Relaxed structures from a DFT study of Rh on C's site in Si2CN4 (Aea2)

They can include metastable forms and reference structures, such as a clean host or a free molecule. Learned potentials proposed many of the starting structures, and made any amorphous part.

A periodic cell (C11N48RhSi24, charge -1), relaxed in r2SCAN with forces of up to 0.28 eV/Å left:
84
Lattice="10.9346 0 0 5.4673 -6.963 -7.2743 5.4673 6.963 -7.2743" pbc="T T T"
C 16.373 0.008 -14.345
Rh 10.265 -0.021 -13.344
N 19.622 -1.167 -12.204
C 19.51 0.118 -12.225
C 13.685 0.067 -11.877
N 13.503 1.258 -11.86
N 13.888 -1.121 -11.821
N 18.736 1.026 -11.773
Si 7.676 -4.122 -9.7
Si 13.164 -4.129 -9.7
Si 10.421 -2.838 -9.733
Si 15.881 -2.817 -9.696
Si 11.435 2.847 -9.733
Si 16.923 2.795 -9.704
Si 8.693 4.13 -9.718
Si 14.196 4.147 -9.684
N 10.772 -1.191 -9.551
C 10.911 0.008 -9.583
N 11.053 1.207 -9.552
N 16.292 -1.206 -9.452
C 16.424 -0.009 -9.457
N 16.543 1.185 -9.378
N 12.946 3.182 -8.964
N 10.213 3.792 -8.953
N 11.65 -3.767 -8.946
N 17.099 -3.774 -8.931
N 8.915 -3.175 -8.948
N 14.37 -3.165 -8.939
N 7.494 3.169 -8.945
N 15.692 3.726 -8.947
Si 11.484 -4.154 -7.275
Si 8.787 -2.788 -7.279
Si 14.158 -2.821 -7.261
Si 7.702 2.806 -7.279
Si 13.071 2.762 -7.301
Si 10.38 4.162 -7.281
Si 5.983 -3.995 -7.226
Si 15.871 3.962 -7.245
N 10.986 -5.753 -7.072
C 13.429 -0.085 -7.1
C 8.366 0.042 -7.077
N 13.307 1.107 -7.129
N 8.318 1.246 -7.066
N 13.505 -1.286 -7.019
N 8.443 -1.158 -7.028
N 10.809 5.771 -7.024
N 5.482 5.494 -6.875
N 5.449 -5.453 -6.593
N 13.02 -3.904 -6.529
N 7.533 -3.686 -6.526
N 10.292 -3.152 -6.519
N 15.723 -2.913 -6.545
N 6.161 2.941 -6.532
N 11.582 3.176 -6.529
N 14.352 3.569 -6.528
N 8.854 3.861 -6.528
Si 7.659 -4.078 -4.858
Si 14.238 4.134 -4.906
Si 13.124 -4.289 -4.837
Si 4.876 -2.771 -4.832
Si 10.424 -2.805 -4.835
Si 6.043 2.753 -4.829
Si 11.47 2.855 -4.841
Si 8.729 4.208 -4.847
N 10.792 -1.171 -4.575
C 10.976 0.021 -4.59
C 5.461 -0.013 -4.458
N 11.166 1.213 -4.547
N 5.068 -1.149 -4.4
N 5.858 1.123 -4.434
N 11.616 -3.803 -4.1
N 6.158 -3.675 -4.107
N 3.401 -3.274 -4.101
N 8.892 -3.131 -4.098
N 7.529 3.231 -4.094
N 12.968 3.275 -4.087
N 4.779 3.667 -4.104
N 10.235 3.797 -4.099
C 2.703 -0.002 -2.252
N 2.825 -1.202 -2.224
C 8.234 0.011 -2.177
N 2.594 1.202 -2.245
N 8.091 1.209 -2.189
N 8.369 -1.186 -2.12

A periodic cell (C11N48RhSi24, charge -1, atomic moments summing to 1.6 μB), relaxed in r2SCAN with forces of up to 0.22 eV/Å left:
84
Lattice="10.9346 0 0 5.4673 -6.963 -7.2743 5.4673 6.963 -7.2743" pbc="T T T"
C 16.372 0.01 -14.344
Rh 10.199 -0.007 -13.272
C 19.425 0.105 -12.21
N 19.734 -1.139 -12.017
C 13.678 0.055 -11.881
N 13.5 1.247 -11.87
N 13.878 -1.133 -11.815
N 18.64 1.014 -11.798
Si 7.678 -4.123 -9.705
Si 13.171 -4.13 -9.699
Si 10.431 -2.853 -9.73
Si 15.885 -2.808 -9.696
Si 11.438 2.831 -9.731
Si 16.91 2.811 -9.701
Si 8.692 4.119 -9.726
Si 14.19 4.153 -9.684
C 10.936 -0.012 -9.565
N 10.816 -1.212 -9.533
N 16.283 -1.192 -9.451
C 16.403 0.006 -9.461
N 11.059 1.19 -9.539
N 16.509 1.203 -9.389
N 8.921 -3.182 -8.951
N 12.948 3.179 -8.964
N 10.213 3.782 -8.958
N 11.654 -3.782 -8.946
N 17.106 -3.765 -8.939
N 14.371 -3.153 -8.941
N 7.488 3.169 -8.946
N 15.691 3.757 -8.945
Si 11.479 -4.151 -7.276
Si 8.774 -2.793 -7.283
Si 14.173 -2.815 -7.259
Si 7.688 2.807 -7.278
Si 13.091 2.788 -7.292
Si 10.379 4.159 -7.285
Si 5.983 -4.039 -7.239
Si 15.881 4.026 -7.247
N 10.982 -5.751 -7.061
C 13.495 -0.055 -7.074
C 8.338 0.037 -7.08
N 13.382 1.142 -7.093
N 8.287 1.241 -7.06
N 13.574 -1.256 -7
N 8.414 -1.164 -7.04
N 10.814 5.771 -7.033
N 5.549 5.536 -6.855
N 5.403 -5.519 -6.757
N 13.012 -3.882 -6.531
N 7.531 -3.704 -6.531
N 10.286 -3.145 -6.524
N 15.735 -2.941 -6.546
N 6.144 2.955 -6.536
N 11.587 3.178 -6.533
N 14.346 3.656 -6.527
N 8.854 3.854 -6.531
Si 7.662 -4.089 -4.864
Si 14.26 4.141 -4.879
Si 13.095 -4.283 -4.846
Si 4.876 -2.796 -4.838
Si 10.411 -2.791 -4.84
Si 6.052 2.732 -4.836
Si 11.472 2.862 -4.845
Si 8.73 4.201 -4.849
N 10.772 -1.157 -4.579
C 10.968 0.032 -4.594
N 11.169 1.222 -4.552
C 5.47 -0.039 -4.472
N 5.88 1.093 -4.464
N 5.064 -1.172 -4.402
N 11.604 -3.78 -4.097
N 6.153 -3.711 -4.115
N 3.402 -3.31 -4.104
N 8.882 -3.131 -4.098
N 7.535 3.217 -4.096
N 12.971 3.284 -4.093
N 4.79 3.637 -4.097
N 10.24 3.805 -4.101
N 2.823 -1.208 -2.259
C 2.703 -0.007 -2.275
N 2.596 1.197 -2.262
C 8.233 0.013 -2.176
N 8.107 1.212 -2.187
N 8.348 -1.186 -2.12

A periodic cell (C11N48RhSi24, charge +1), relaxed in r2SCAN with forces of up to 0.16 eV/Å left:
84
Lattice="10.9346 0 0 5.4673 -6.963 -7.2743 5.4673 6.963 -7.2743" pbc="T T T"
C 16.353 0.029 -14.309
Rh 10.488 -0.125 -13.597
N 19.822 -1.017 -12.304
C 19.221 0.043 -12.033
C 13.661 0.026 -11.868
N 13.503 1.223 -11.856
N 13.811 -1.171 -11.819
N 18.754 1.114 -11.803
Si 13.153 -4.175 -9.699
Si 7.697 -4.085 -9.726
Si 10.444 -2.816 -9.719
Si 15.863 -2.839 -9.703
Si 11.419 2.848 -9.729
Si 16.953 2.768 -9.744
Si 14.188 4.125 -9.697
Si 8.696 4.17 -9.717
N 10.811 -1.182 -9.516
C 10.92 0.02 -9.533
C 16.459 -0.05 -9.49
N 16.703 1.126 -9.523
N 11.013 1.222 -9.509
N 16.239 -1.23 -9.401
N 8.92 -3.144 -8.96
N 7.492 3.198 -8.953
N 12.934 3.186 -8.975
N 15.672 3.601 -8.972
N 10.213 3.824 -8.962
N 11.642 -3.787 -8.95
N 17.103 -3.798 -8.947
N 14.363 -3.205 -8.946
Si 11.461 -4.141 -7.276
Si 6.008 -3.967 -7.251
Si 8.77 -2.787 -7.285
Si 14.163 -2.803 -7.289
Si 7.732 2.765 -7.3
Si 13.063 2.779 -7.313
Si 15.882 3.771 -7.305
Si 10.373 4.181 -7.285
C 8.329 0.008 -7.089
C 13.503 -0.048 -7.092
N 13.392 1.148 -7.105
N 8.36 1.212 -7.137
N 10.993 -5.734 -6.997
N 8.314 -1.193 -6.988
N 13.584 -1.249 -7.024
N 5.524 5.374 -6.98
N 10.779 5.792 -6.999
N 5.33 -5.435 -6.598
N 13.014 -3.871 -6.541
N 7.544 -3.759 -6.539
N 10.284 -3.112 -6.533
N 15.721 -2.965 -6.548
N 6.173 2.864 -6.528
N 11.592 3.206 -6.536
N 14.364 3.626 -6.543
N 8.849 3.839 -6.535
Si 7.666 -4.115 -4.854
Si 13.085 -4.144 -4.859
Si 10.391 -2.742 -4.853
Si 11.489 2.888 -4.852
Si 8.722 4.172 -4.85
Si 14.289 4.152 -4.915
Si 4.897 -2.786 -4.834
Si 6.044 2.726 -4.808
N 10.74 -1.112 -4.579
C 11.011 0.064 -4.588
N 11.299 1.237 -4.538
N 5.15 -1.184 -4.423
C 5.427 -0.016 -4.435
N 5.692 1.155 -4.356
N 6.144 -3.74 -4.125
N 11.599 -3.741 -4.117
N 3.403 -3.257 -4.107
N 8.874 -3.126 -4.112
N 7.542 3.165 -4.1
N 12.976 3.414 -4.097
N 4.82 3.752 -4.125
N 10.235 3.794 -4.106
C 2.734 0.04 -2.315
N 2.644 1.244 -2.345
N 2.825 -1.163 -2.247
N 8.063 1.163 -2.164
C 8.263 -0.025 -2.142
N 8.479 -1.21 -2.046

A periodic cell (C11N48RhSi24, charge +1, atomic moments summing to 1.6 μB), relaxed in r2SCAN with forces of up to 0.13 eV/Å left:
84
Lattice="10.9346 0 0 5.4673 -6.963 -7.2743 5.4673 6.963 -7.2743" pbc="T T T"
C 16.357 0.024 -14.313
Rh 10.518 -0.122 -13.3
N 19.777 -1.046 -12.198
C 19.189 0.033 -11.986
C 13.686 0.04 -11.866
N 13.813 -1.159 -11.823
N 18.762 1.129 -11.799
N 13.554 1.239 -11.841
Si 13.14 -4.166 -9.706
Si 7.687 -4.095 -9.728
Si 10.427 -2.828 -9.722
Si 15.857 -2.83 -9.706
Si 11.422 2.834 -9.727
Si 16.935 2.791 -9.735
Si 14.178 4.139 -9.695
Si 8.697 4.169 -9.722
N 10.814 -1.196 -9.528
C 10.919 0.006 -9.53
C 16.434 -0.032 -9.48
N 11.009 1.209 -9.502
N 16.657 1.15 -9.507
N 16.233 -1.217 -9.398
N 11.625 -3.794 -8.955
N 17.094 -3.798 -8.959
N 14.351 -3.197 -8.956
N 8.902 -3.137 -8.964
N 7.487 3.204 -8.961
N 12.937 3.174 -8.978
N 15.674 3.662 -8.966
N 10.215 3.819 -8.97
Si 11.444 -4.143 -7.28
Si 6.018 -4.038 -7.27
Si 8.76 -2.773 -7.289
Si 14.166 -2.827 -7.291
Si 7.713 2.805 -7.301
Si 13.071 2.775 -7.313
Si 15.863 3.89 -7.3
Si 10.379 4.177 -7.292
C 8.292 0.028 -7.079
C 13.559 -0.047 -7.073
N 8.273 1.232 -7.103
N 13.439 1.151 -7.085
N 10.981 -5.737 -6.995
N 8.326 -1.174 -7.002
N 13.666 -1.246 -7.001
N 10.805 5.785 -7.008
N 5.564 5.459 -6.942
N 5.71 -5.653 -6.739
N 15.701 -3.102 -6.55
N 12.99 -3.863 -6.541
N 7.536 -3.733 -6.538
N 10.273 -3.11 -6.536
N 6.157 2.962 -6.539
N 11.587 3.186 -6.543
N 14.34 3.675 -6.549
N 8.854 3.853 -6.539
Si 7.672 -4.112 -4.859
Si 13.069 -4.128 -4.858
Si 4.898 -2.823 -4.857
Si 10.377 -2.743 -4.855
Si 11.472 2.877 -4.856
Si 14.263 4.131 -4.905
Si 8.716 4.182 -4.854
Si 6.035 2.737 -4.829
N 10.74 -1.121 -4.574
C 10.998 0.057 -4.586
N 5.172 -1.204 -4.523
C 5.446 -0.034 -4.526
N 5.713 1.137 -4.454
N 11.272 1.232 -4.536
N 6.135 -3.778 -4.131
N 11.583 -3.742 -4.117
N 3.4 -3.254 -4.111
N 8.859 -3.109 -4.11
N 7.527 3.178 -4.106
N 12.961 3.382 -4.101
N 4.8 3.729 -4.124
N 10.23 3.801 -4.111
N 2.84 -1.162 -2.26
C 2.744 0.04 -2.312
N 2.658 1.244 -2.332
N 8.045 1.173 -2.17
C 8.235 -0.016 -2.143
N 8.436 -1.203 -2.042

A periodic cell (C11N48RhSi24, charge +3), relaxed in r2SCAN with forces of up to 0.13 eV/Å left:
84
Lattice="10.9346 0 0 5.4673 -6.963 -7.2743 5.4673 6.963 -7.2743" pbc="T T T"
C 16.331 0.039 -14.318
Rh 10.527 -0.16 -13.567
N 19.851 -0.994 -12.333
C 19.232 0.06 -12.05
N 13.83 -1.18 -11.799
C 13.665 0.015 -11.84
N 18.751 1.122 -11.822
N 13.486 1.209 -11.812
Si 16.97 2.772 -9.758
Si 13.135 -4.178 -9.695
Si 7.686 -4.072 -9.733
Si 10.429 -2.817 -9.723
Si 15.841 -2.833 -9.705
Si 11.43 2.849 -9.722
Si 14.202 4.12 -9.7
Si 8.703 4.172 -9.72
N 10.746 -1.174 -9.51
C 10.937 0.017 -9.513
C 16.444 -0.043 -9.495
N 16.776 1.113 -9.543
N 11.122 1.208 -9.475
N 16.127 -1.2 -9.389
N 8.921 -3.167 -8.956
N 12.926 3.24 -8.966
N 15.663 3.547 -8.969
N 10.202 3.794 -8.961
N 11.637 -3.768 -8.947
N 17.102 -3.752 -8.945
N 14.36 -3.235 -8.94
N 7.48 3.231 -8.947
Si 11.457 -4.134 -7.271
Si 6.017 -3.966 -7.253
Si 8.762 -2.794 -7.282
Si 14.164 -2.8 -7.286
Si 7.732 2.76 -7.3
Si 13.057 2.796 -7.309
Si 15.879 3.743 -7.302
Si 10.362 4.18 -7.288
N 8.339 1.198 -7.188
C 8.312 -0.004 -7.114
C 13.508 -0.035 -7.106
N 13.371 1.159 -7.12
N 11.003 -5.727 -6.992
N 8.291 -1.205 -6.997
N 13.619 -1.234 -7.042
N 5.549 5.358 -7.011
N 10.722 5.806 -7.027
N 5.365 -5.475 -6.618
N 13.007 -3.853 -6.54
N 7.55 -3.786 -6.536
N 10.28 -3.107 -6.532
N 15.719 -2.993 -6.547
N 6.174 2.857 -6.519
N 11.591 3.228 -6.533
N 14.365 3.634 -6.542
N 8.848 3.824 -6.528
Si 7.668 -4.127 -4.853
Si 13.082 -4.13 -4.862
Si 10.386 -2.733 -4.858
Si 11.496 2.904 -4.856
Si 14.292 4.162 -4.919
Si 4.898 -2.798 -4.838
Si 6.04 2.718 -4.8
Si 8.72 4.156 -4.85
N 10.696 -1.09 -4.58
C 10.998 0.08 -4.59
N 11.313 1.247 -4.535
N 5.19 -1.201 -4.421
C 5.452 -0.029 -4.417
N 5.703 1.145 -4.316
N 6.142 -3.758 -4.129
N 11.599 -3.719 -4.122
N 3.404 -3.252 -4.107
N 8.875 -3.139 -4.113
N 7.538 3.16 -4.095
N 12.976 3.436 -4.098
N 4.82 3.752 -4.128
N 10.231 3.788 -4.104
C 2.726 0.047 -2.31
N 2.557 1.242 -2.34
N 2.895 -1.146 -2.239
N 8.592 -1.193 -2.066
C 8.284 -0.025 -2.141
N 7.991 1.144 -2.137

A periodic cell (C11N48RhSi24, charge -3, atomic moments summing to 1.8 μB), relaxed in r2SCAN with forces of up to 0.31 eV/Å left:
84
Lattice="10.9346 0 0 5.4673 -6.963 -7.2743 5.4673 6.963 -7.2743" pbc="T T T"
C 16.366 0.065 -14.337
Rh 11.565 -0.284 -13.261
C 13.209 0.135 -12.284
N 13.396 -1.147 -11.99
N 13.802 1.212 -11.834
N 18.795 1.192 -11.781
C 19.078 0.01 -11.721
N 19.287 -1.164 -11.565
N 15.717 -2.958 -11.406
Si 7.713 -4.017 -9.804
Si 11.458 2.806 -9.76
Si 13.191 -4.148 -9.712
Si 10.455 -2.836 -9.741
Si 15.895 -2.73 -9.703
Si 16.948 2.918 -9.695
Si 14.173 4.127 -9.671
Si 8.769 4.211 -9.745
C 10.906 0.005 -9.566
N 10.918 1.214 -9.554
N 10.868 -1.199 -9.493
C 16.39 0.094 -9.434
N 16.622 1.277 -9.432
N 16.165 -1.089 -9.347
N 17.146 -3.692 -8.995
N 14.398 -3.186 -8.951
N 8.952 -3.14 -8.957
N 12.971 3.08 -8.971
N 7.538 3.28 -8.972
N 10.278 3.834 -8.985
N 11.681 -3.767 -8.943
N 15.712 3.841 -8.929
Si 6.069 -4.215 -7.314
Si 11.481 -4.097 -7.269
Si 14.256 -2.882 -7.266
Si 8.762 -2.776 -7.292
N 12.86 0.9 -7.25
Si 13.021 2.603 -7.3
Si 7.731 2.87 -7.306
Si 10.403 4.196 -7.3
N 8.299 1.271 -7.171
Si 15.756 3.918 -7.184
N 8.384 -1.136 -7.051
C 13.381 -0.179 -7.115
C 8.335 0.067 -7.135
N 10.812 5.827 -7.06
N 5.684 -5.802 -7.048
N 10.987 -5.695 -7.025
N 13.865 -1.268 -6.925
N 15.776 -3.188 -6.557
N 11.591 3.225 -6.552
N 13.015 -3.841 -6.524
N 7.571 -3.729 -6.537
N 10.3 -3.066 -6.528
N 6.213 3.03 -6.548
N 14.367 3.146 -6.491
N 8.89 3.886 -6.549
N 15.499 5.268 -6.249
Si 14.46 4.336 -5.096
Si 7.771 -4.191 -4.872
Si 4.986 -2.868 -4.891
Si 8.662 4.335 -4.866
Si 13.133 -4.147 -4.832
Si 10.412 -2.689 -4.842
Si 6.088 2.764 -4.843
Si 11.494 3.005 -4.844
N 5.302 -1.234 -4.589
N 10.752 -1.038 -4.608
C 5.568 -0.06 -4.598
C 10.903 0.166 -4.593
N 5.847 1.109 -4.538
N 11.044 1.363 -4.526
N 13.017 3.345 -4.169
N 6.215 -3.795 -4.139
N 11.644 -3.642 -4.089
N 3.465 -3.207 -4.125
N 8.91 -3.087 -4.094
N 7.604 3.154 -4.111
N 4.834 3.653 -4.081
N 2.956 -1.11 -2.284
C 2.782 0.09 -2.314
N 2.627 1.282 -2.32
N 8.226 -1.229 -2.105
C 8.165 -0.023 -2.143
N 8.066 1.179 -2.139

A periodic cell (C11N48RhSi24, charge -2, atomic moments summing to 0.9 μB), relaxed in r2SCAN with forces of up to 0.23 eV/Å left:
84
Lattice="10.9346 0 0 5.4673 -6.963 -7.2743 5.4673 6.963 -7.2743" pbc="T T T"
C 16.373 0.007 -14.353
Rh 10.123 -0.019 -13.378
C 19.485 0.127 -12.203
N 19.577 -1.164 -12.016
C 13.687 0.057 -11.88
N 13.487 1.244 -11.861
N 13.928 -1.122 -11.815
N 18.684 1.033 -11.75
Si 7.672 -4.12 -9.714
Si 13.174 -4.111 -9.704
Si 10.424 -2.855 -9.74
Si 15.891 -2.784 -9.703
Si 11.454 2.832 -9.727
Si 16.907 2.844 -9.69
Si 8.701 4.119 -9.722
Si 14.209 4.168 -9.673
C 10.937 -0.009 -9.577
N 10.792 -1.207 -9.549
N 16.256 -1.156 -9.464
C 16.366 0.044 -9.472
N 11.092 1.189 -9.527
N 16.444 1.243 -9.394
N 12.966 3.184 -8.963
N 10.224 3.778 -8.956
N 11.661 -3.764 -8.943
N 17.119 -3.717 -8.946
N 8.924 -3.198 -8.949
N 14.378 -3.141 -8.943
N 7.502 3.158 -8.948
N 15.719 3.828 -8.926
Si 5.95 -4.077 -7.257
Si 11.489 -4.148 -7.275
Si 8.758 -2.824 -7.282
Si 14.18 -2.822 -7.254
Si 7.7 2.771 -7.283
Si 13.111 2.794 -7.29
Si 10.384 4.15 -7.284
Si 15.935 4.071 -7.191
N 10.997 -5.755 -7.085
C 13.486 -0.06 -7.078
C 8.363 0.011 -7.097
N 13.359 1.135 -7.098
N 8.366 1.217 -7.103
N 13.571 -1.261 -7.004
N 8.388 -1.193 -7.032
N 10.79 5.771 -7.036
N 5.28 -5.543 -6.939
N 6.153 2.856 -6.563
N 13.012 -3.875 -6.522
N 7.514 -3.742 -6.536
N 10.276 -3.164 -6.522
N 15.742 -2.935 -6.542
N 11.599 3.183 -6.533
N 14.37 3.637 -6.535
N 8.86 3.832 -6.532
N 5.647 5.422 -6.509
Si 7.657 -4.094 -4.863
Si 6.05 2.745 -4.851
Si 8.732 4.207 -4.858
Si 14.256 4.167 -4.896
Si 13.116 -4.294 -4.829
Si 4.884 -2.784 -4.839
Si 10.414 -2.8 -4.84
Si 11.479 2.864 -4.844
N 10.763 -1.157 -4.609
C 10.947 0.034 -4.613
N 11.129 1.226 -4.566
C 5.492 -0.026 -4.455
N 5.077 -1.157 -4.405
N 5.911 1.103 -4.423
N 11.617 -3.762 -4.09
N 6.157 -3.7 -4.108
N 3.407 -3.277 -4.103
N 8.888 -3.14 -4.094
N 7.532 3.24 -4.099
N 12.984 3.244 -4.105
N 4.775 3.616 -4.092
N 10.245 3.813 -4.106
N 2.837 -1.207 -2.233
N 8.306 -1.175 -2.16
C 2.693 -0.008 -2.245
C 8.22 0.028 -2.195
N 2.56 1.193 -2.223
N 8.107 1.228 -2.202

A periodic cell (C11N48RhSi24, atomic moments summing to 0.9 μB), relaxed in r2SCAN with forces of up to 0.19 eV/Å left:
84
Lattice="10.9346 0 0 5.4673 -6.963 -7.2743 5.4673 6.963 -7.2743" pbc="T T T"
C 16.364 0.019 -14.329
Rh 10.458 -0.106 -13.392
N 19.724 -1.102 -12.147
C 19.194 0.003 -11.994
C 13.681 0.049 -11.877
N 13.538 1.247 -11.866
N 13.845 -1.144 -11.811
N 18.741 1.097 -11.795
Si 13.154 -4.154 -9.71
Si 7.684 -4.097 -9.721
Si 10.435 -2.837 -9.736
Si 15.864 -2.81 -9.707
Si 11.433 2.838 -9.735
Si 16.933 2.815 -9.724
Si 14.19 4.143 -9.694
Si 8.701 4.154 -9.725
N 10.812 -1.198 -9.552
C 10.927 0.004 -9.565
C 16.41 -0.003 -9.481
N 11.03 1.206 -9.53
N 16.623 1.18 -9.489
N 16.208 -1.188 -9.414
N 11.641 -3.785 -8.953
N 17.107 -3.75 -8.961
N 8.917 -3.151 -8.965
N 14.359 -3.184 -8.956
N 7.494 3.196 -8.955
N 12.948 3.171 -8.976
N 15.693 3.715 -8.958
N 10.219 3.808 -8.967
Si 11.465 -4.145 -7.281
Si 5.997 -4.024 -7.268
Si 8.768 -2.781 -7.291
Si 14.171 -2.817 -7.287
Si 7.708 2.789 -7.293
Si 13.083 2.779 -7.309
Si 15.902 3.932 -7.272
Si 10.377 4.169 -7.29
C 13.507 -0.055 -7.084
C 8.35 0.034 -7.099
N 13.392 1.142 -7.087
N 8.351 1.238 -7.126
N 10.993 -5.743 -7.021
N 13.593 -1.256 -7.022
N 8.375 -1.168 -7.018
N 10.801 5.781 -7.022
N 5.498 -5.545 -6.76
N 5.687 5.387 -6.78
N 15.718 -2.999 -6.555
N 13.009 -3.875 -6.539
N 7.534 -3.718 -6.546
N 10.282 -3.126 -6.537
N 6.147 2.862 -6.549
N 11.592 3.191 -6.542
N 14.356 3.652 -6.549
N 8.851 3.851 -6.539
Si 13.086 -4.174 -4.857
Si 7.666 -4.102 -4.873
Si 4.895 -2.803 -4.854
Si 10.391 -2.762 -4.856
Si 11.468 2.876 -4.856
Si 14.269 4.109 -4.907
Si 8.718 4.198 -4.858
Si 6.049 2.717 -4.836
N 10.746 -1.133 -4.581
C 10.976 0.051 -4.594
N 5.115 -1.186 -4.459
C 5.458 -0.034 -4.463
N 11.217 1.233 -4.547
N 5.795 1.118 -4.379
N 6.15 -3.734 -4.126
N 11.6 -3.749 -4.115
N 3.406 -3.275 -4.111
N 8.875 -3.124 -4.109
N 7.534 3.195 -4.108
N 12.968 3.337 -4.106
N 4.799 3.684 -4.121
N 10.235 3.814 -4.113
N 2.836 -1.175 -2.268
C 2.722 0.027 -2.296
N 2.618 1.23 -2.294
C 8.233 -0.005 -2.162
N 8.069 1.188 -2.177
N 8.392 -1.199 -2.086

A periodic cell (C11N48RhSi24, atomic moments summing to 2.4 μB), relaxed in r2SCAN with forces of up to 0.44 eV/Å left:
84
Lattice="10.9346 0 0 5.4673 -6.963 -7.2743 5.4673 6.963 -7.2743" pbc="T T T"
C 16.377 0.014 -14.328
Rh 10.189 0.009 -13.4
N 19.624 -1.149 -12.143
C 19.163 -0.023 -11.969
C 13.681 0.049 -11.889
N 13.53 1.245 -11.874
N 13.846 -1.144 -11.827
N 18.775 1.105 -11.787
Si 13.165 -4.156 -9.709
Si 7.687 -4.115 -9.705
Si 10.439 -2.841 -9.727
Si 15.876 -2.813 -9.701
Si 11.44 2.83 -9.732
Si 16.933 2.819 -9.71
Si 14.189 4.135 -9.69
Si 8.714 4.152 -9.72
N 10.821 -1.203 -9.551
C 10.932 -0.001 -9.56
C 16.418 -0.003 -9.472
N 11.029 1.201 -9.526
N 16.62 1.183 -9.465
N 16.227 -1.19 -9.419
N 11.65 -3.791 -8.953
N 17.112 -3.759 -8.957
N 8.921 -3.156 -8.965
N 14.371 -3.191 -8.951
N 7.504 3.198 -8.957
N 12.954 3.157 -8.974
N 15.688 3.717 -8.954
N 10.23 3.799 -8.964
Si 6.021 -4.059 -7.265
Si 11.467 -4.149 -7.281
Si 8.776 -2.777 -7.292
Si 14.182 -2.839 -7.28
Si 7.714 2.82 -7.291
Si 13.09 2.764 -7.308
Si 15.889 4.002 -7.269
Si 10.397 4.163 -7.289
C 13.521 -0.072 -7.069
C 8.34 0.047 -7.092
N 13.391 1.122 -7.079
N 8.301 1.251 -7.09
N 10.993 -5.747 -7.016
N 13.619 -1.272 -7.002
N 8.398 -1.155 -7.04
N 5.494 5.57 -6.958
N 10.827 5.776 -7.025
N 5.645 -5.634 -6.841
N 15.726 -3.044 -6.55
N 13.013 -3.892 -6.535
N 7.545 -3.702 -6.534
N 10.29 -3.127 -6.532
N 6.168 2.985 -6.545
N 11.6 3.177 -6.535
N 14.357 3.641 -6.542
N 8.871 3.861 -6.537
Si 7.674 -4.098 -4.869
Si 4.908 -2.805 -4.856
Si 14.256 4.074 -4.897
Si 8.732 4.199 -4.855
Si 13.096 -4.17 -4.848
Si 10.397 -2.771 -4.849
Si 6.056 2.749 -4.848
Si 11.466 2.861 -4.85
N 10.752 -1.144 -4.572
C 10.957 0.043 -4.585
N 5.126 -1.179 -4.475
C 5.469 -0.026 -4.51
N 5.809 1.127 -4.468
N 11.167 1.23 -4.536
N 11.606 -3.757 -4.108
N 6.157 -3.738 -4.122
N 3.418 -3.27 -4.108
N 8.883 -3.131 -4.103
N 7.543 3.2 -4.104
N 12.969 3.286 -4.094
N 4.803 3.693 -4.116
N 10.249 3.824 -4.11
N 2.856 -1.182 -2.25
C 2.731 0.018 -2.264
C 8.227 -0.012 -2.168
N 2.623 1.22 -2.249
N 8.081 1.184 -2.18
N 8.363 -1.209 -2.094

A periodic cell (C11N48RhSi24, charge +2, atomic moments summing to 0.7 μB), relaxed in r2SCAN with forces of up to 0.12 eV/Å left:
84
Lattice="10.9346 0 0 5.4673 -6.963 -7.2743 5.4673 6.963 -7.2743" pbc="T T T"
C 16.346 0.032 -14.307
Rh 10.509 -0.143 -13.531
N 19.834 -1.006 -12.313
C 19.217 0.049 -12.031
C 13.671 0.026 -11.859
N 13.825 -1.17 -11.814
N 18.747 1.117 -11.804
N 13.504 1.222 -11.841
Si 13.147 -4.171 -9.7
Si 7.702 -4.089 -9.731
Si 10.439 -2.817 -9.72
Si 15.859 -2.843 -9.704
Si 11.415 2.843 -9.727
Si 16.959 2.773 -9.75
Si 14.184 4.124 -9.699
Si 8.697 4.172 -9.719
N 10.812 -1.185 -9.518
C 10.924 0.016 -9.531
C 16.449 -0.048 -9.486
N 16.701 1.127 -9.523
N 11.021 1.218 -9.508
N 16.218 -1.226 -9.39
N 11.639 -3.788 -8.951
N 8.917 -3.144 -8.961
N 7.49 3.2 -8.954
N 12.929 3.195 -8.976
N 15.666 3.59 -8.973
N 10.212 3.825 -8.965
N 17.104 -3.795 -8.947
N 14.363 -3.21 -8.947
Si 11.456 -4.143 -7.277
Si 6.018 -3.964 -7.254
Si 8.769 -2.784 -7.288
Si 14.158 -2.805 -7.29
Si 7.736 2.77 -7.301
Si 13.058 2.779 -7.315
Si 15.873 3.764 -7.307
Si 10.373 4.185 -7.289
C 8.312 0.005 -7.083
C 13.513 -0.045 -7.089
N 8.333 1.21 -7.128
N 13.397 1.151 -7.102
N 10.985 -5.73 -6.992
N 8.302 -1.196 -6.986
N 13.602 -1.246 -7.02
N 5.524 5.382 -6.995
N 10.775 5.796 -7
N 5.365 -5.462 -6.578
N 15.716 -2.993 -6.55
N 13.01 -3.871 -6.542
N 7.549 -3.77 -6.54
N 10.284 -3.107 -6.534
N 6.177 2.893 -6.523
N 11.591 3.208 -6.54
N 14.361 3.635 -6.547
N 8.85 3.84 -6.536
Si 7.671 -4.118 -4.856
Si 13.079 -4.134 -4.86
Si 10.388 -2.735 -4.857
Si 11.489 2.892 -4.858
Si 14.287 4.147 -4.915
Si 8.725 4.169 -4.853
Si 4.895 -2.794 -4.838
Si 6.045 2.73 -4.804
N 10.727 -1.105 -4.577
C 11.005 0.07 -4.588
C 5.443 -0.023 -4.451
N 11.297 1.242 -4.535
N 5.162 -1.191 -4.444
N 5.713 1.147 -4.373
N 6.142 -3.754 -4.132
N 11.595 -3.733 -4.119
N 3.403 -3.26 -4.108
N 8.871 -3.127 -4.113
N 7.541 3.171 -4.099
N 12.973 3.417 -4.099
N 4.818 3.751 -4.126
N 10.236 3.793 -4.105
N 2.822 -1.164 -2.253
C 2.73 0.039 -2.319
N 2.638 1.242 -2.347
N 8.056 1.163 -2.16
C 8.273 -0.022 -2.143
N 8.505 -1.205 -2.048
